First-principles data

Hf<sub>4</sub>NiZn [Cmmm] was studied in HISS, where its average DOS within approximately ±0.2 eV of the Fermi level equals 0.300 states/eV per atom. Within HSE, Ag<sub>5</sub>Al [P4/mmm] (+1.5% [100] uniaxial strain, lateral dimensions fixed) is found to have an average DOS within approximately ±0.2 eV of the Fermi level of 0.245 states/eV per atom, an energy difference ΔE with respect to the unstrained lattice of 1.861 meV atom⁻¹ and a longitudinal stress in uniaxial tension (+) or compression (−) of 2.283 GPa. Within HSE, Ca<sub>2</sub>CuNi<sub>2</sub> [Immm] is found to have an average DOS within approximately ±0.2 eV of the Fermi level of 0.308 states/eV per atom. α-Ti [P63/mmc] (+1% biaxial strain in the (10-10) plane) was studied in GGA-PBEsol, where its average DOS within approximately ±0.2 eV of the Fermi level equals 1.151 states/eV per atom, its Fermi-surface average of v<sub>F</sub> equals 2.673 10⁵ m/s, its polarization-averaged intraband plasma energy equals 3.885 eV, its bulk resistivity × MFP, directional mean equals 11.37 10⁻¹⁶ Ω m², its energy difference ΔE with respect to the unstrained lattice equals 1.988 meV atom⁻¹ and its mean in-plane stress σ<sub>∥</sub> (positive = tensile) equals 1.794 GPa. In experiments on unstrained Ti (P63/mmc), the plasma energy is 2.52 eV (Drude fit by eye to infrared optical constants). Within r²SCAN+SOC, In3B2P2Sb3 [R3m] is found to have an average DOS within approximately ±0.2 eV of the Fermi level of 0.149 states/eV per atom. Within HSE12, LaAuInGe2 [I-4m2] (on the lattice of LaAuAgGe2) is found to have an average DOS within approximately ±0.2 eV of the Fermi level of 0.353 states/eV per atom. ZrNi<sub>2</sub>Si<sub>2</sub> [I4/mmm] ((001) plane strained biaxially by +2.4%) was studied in GGA-PBEsol, where its average DOS within approximately ±0.2 eV of the Fermi level equals 0.531 states/eV per atom, its energy difference ΔE with respect to the unstrained lattice equals 10.79 meV atom⁻¹ and its mean in-plane stress σ<sub>∥</sub> (positive = tensile) equals 5.220 GPa. Within LDA, Hf2S [P63/mmc] (+2.4% biaxial strain in the (10-10) plane) (remark: doubtful) is found to have an average DOS within approximately ±0.2 eV of the Fermi level of 0.529 states/eV per atom. PdGa [Pm-3m] was studied in HSE, where its average DOS within approximately ±0.2 eV of the Fermi level equals 0.296 states/eV per atom and its Fermi-surface average of v<sub>F</sub> equals 10.41 10⁵ m/s. Ni<sub>2</sub>Ir [P-6m2] was studied in LDA, where its average DOS within approximately ±0.2 eV of the Fermi level equals 1.932 states/eV per atom, its spin polarisation in the vicinity of the Fermi level equals -16.35 % and its maximum atom-resolved spin moment equals 0.583 μ_B. ditungsten nitride [R-3m] (at 8 GPa) was studied in WC, where its average DOS within approximately ±0.2 eV of the Fermi level equals 0.535 states/eV per atom and its Fermi-surface average of v<sub>F</sub> equals 4.135 10⁵ m/s. Within r²SCAN+rVV10, LaNiGe<sub>2</sub>Sn [I4mm] is found to have an average DOS within approximately ±0.2 eV of the Fermi level of 0.257 states/eV per atom. Within PBEsol+SOC, Si<sub>3</sub>GeSn<sub>2</sub> [P3m1] is found to have an average DOS within approximately ±0.2 eV of the Fermi level of 0.023 states/eV per atom. NbTi2 [Fd-3m] (on the lattice of NbV2) was studied in PBEsol+SOC, where its average DOS within approximately ±0.2 eV of the Fermi level equals 1.722 states/eV per atom. Cu<sub>2</sub>MoBr<sub>6</sub> [R-3] ((0001) plane strained biaxially by +2.4%) was studied in PBEsol+SOC, where its average DOS within approximately ±0.2 eV of the Fermi level equals 0.521 states/eV per atom, its maximum atom-resolved spin moment equals 1.801 μ_B and its largest orbital moment magnitude on any atom equals 0.063 μ_B. Within LDA, CaFe2Al3 [P4/mmm] (+1.12% shear strain between [110] and [001]) is found to have an average DOS within approximately ±0.2 eV of the Fermi level of 1.088 states/eV per atom, a spin polarisation in the vicinity of the Fermi level of -37.89 % and a maximum atom-resolved spin moment of 1.340 μ_B. Within HSE, delta-Pd<sub>2</sub>Al<sub>3</sub> is found to have an average DOS within approximately ±0.2 eV of the Fermi level of 0.206 states/eV per atom. Within WC, C16 Zr2Ni [I4/mcm] is found to have an average DOS within approximately ±0.2 eV of the Fermi level of 1.066 states/eV per atom. AgInTe2 [R3m] was studied in GGA-PBEsol, where its average DOS within approximately ±0.2 eV of the Fermi level equals 0.183 states/eV per atom, its Fermi-surface average of v<sub>F</sub> equals 3.591 10⁵ m/s, its G<sub>H</sub> equals 10.59 GPa, its E<sub>Hill</sub> equals 29.34 GPa, its energy relative to the I-42d phase equals 51.13 meV atom⁻¹ and its Voigt-Reuss-Hill Poisson ratio ν<sub>VRH</sub> equals 0.386. Within SCAN+rVV10, TaCuNi [P6<sub>3</sub>/mmc] (constrained to the TaIrNi lattice) is found to have an average DOS within approximately ±0.2 eV of the Fermi level of 0.640 states/eV per atom and a maximum atom-resolved spin moment of 0.000 μ_B. PtTe2 [P-3m1] (-2.4% biaxial strain in the (0001) plane) was studied in rev-vdW-DF2, where its average DOS within approximately ±0.2 eV of the Fermi level equals 0.428 states/eV per atom, its Fermi-surface average of v<sub>F</sub> equals 5.187 10⁵ m/s, its energy difference ΔE with respect to the unstrained lattice equals 13.83 meV atom⁻¹ and its mean in-plane stress σ<sub>∥</sub> (positive = tensile) equals -3.528 GPa. MAX-phase Zr<sub>2</sub>InN ((11-20) plane strained biaxially by +1%) was studied in r²SCAN, where its average DOS within approximately ±0.2 eV of the Fermi level equals 0.410 states/eV per atom, its energy difference ΔE with respect to the unstrained lattice equals 3.127 meV atom⁻¹ and its mean in-plane stress σ<sub>∥</sub> (positive = tensile) equals 2.767 GPa. Within r²SCAN+SOC, Y<sub>4</sub>Sn<sub>2</sub>N [I4/mmm] is found to have an average DOS within approximately ±0.2 eV of the Fermi level of 0.802 states/eV per atom. RaAg<sub>2</sub>Cl<sub>6</sub> [Immm] was studied in HSE (remark: doubtful: it relaxed to a cell whose proportions differ from the given one's by over 8%), where its average DOS within approximately ±0.2 eV of the Fermi level equals 0.153 states/eV per atom. Within rMGGAC, SnHgBe<sub>2</sub>Te<sub>4</sub> [P3m1] is found to have an average DOS within approximately ±0.2 eV of the Fermi level of 0.307 states/eV per atom. laitakarite (Bi<sub>4</sub>Se<sub>2</sub>S) (at 4.5 GPa) was studied in LDA, where its average DOS within approximately ±0.2 eV of the Fermi level equals 0.100 states/eV per atom. Within r²SCAN, RuCu3Al4 [P4/mmm] is found to have an average DOS within approximately ±0.2 eV of the Fermi level of 0.244 states/eV per atom. Within r²SCAN, PtNi<sub>2</sub>Co<sub>3</sub> [P4/mmm] is found to have an average DOS within approximately ±0.2 eV of the Fermi level of 0.908 states/eV per atom, a spin polarisation in the vicinity of the Fermi level of -66.30 % and a maximum atom-resolved spin moment of 2.060 μ_B. Within rev-vdW-DF2, Ba<sub>2</sub>ZnCuAl<sub>6</sub> [R-3m] is found to have an average DOS within approximately ±0.2 eV of the Fermi level of 0.500 states/eV per atom. Within LAK, InB<sub>3</sub>As<sub>2</sub>Sb<sub>2</sub> [R3m] is found to have an average DOS within approximately ±0.2 eV of the Fermi level of 0.030 states/eV per atom. NbGe2 [I4/mmm] was studied in HSE, where its average DOS within approximately ±0.2 eV of the Fermi level equals 0.240 states/eV per atom and its Fermi-surface average of v<sub>F</sub> equals 9.019 10⁵ m/s. Within HSE, NiAl4Ga [P4/mmm] (on the lattice of NiAl4Si) is found to have an average DOS within approximately ±0.2 eV of the Fermi level of 0.227 states/eV per atom.